Simulation summary

AlGaMgN4Sn (I-4) by r2SCAN meta-GGA → bulk modulus B 168 GPa
CrNa6O8 (P31m) by r2SCAN meta-GGA → bulk modulus B 49 GPa
Hf7O32WZr8 (I-42m) by r2SCAN meta-GGA → bulk modulus B 188 GPa
Al2O13V4 (P-1) by r2SCAN meta-GGA → bulk modulus B 67 GPa
AlGaO6Te (P42nm) by r2SCAN meta-GGA → bulk modulus B 221 GPa
molybdenum diphosphide (Pnma) by r2SCAN meta-GGA → bulk modulus B 103 GPa; vs experiment: MoP2 (Cmc21): bulk modulus = 238 GPa (equation-of-state fit to compression data)
O7Se4 (P21) by r2SCAN meta-GGA → bulk modulus B 20 GPa
RbBaZrNbO6 (R-3m) by r2SCAN meta-GGA → bulk modulus B 173 GPa
Na2O3Ti (Cmc21) by GGA-PBEsol → bulk modulus B 46 GPa
MnRh2SbZn (P3m1) by r2SCAN meta-GGA → bulk modulus B 142 GPa
Ba2H6Mg (P-3m1) by r2SCAN+rVV10 → bulk modulus B 42 GPa
Pd3Sb (Pm-3m) by r2SCAN meta-GGA → bulk modulus B 159 GPa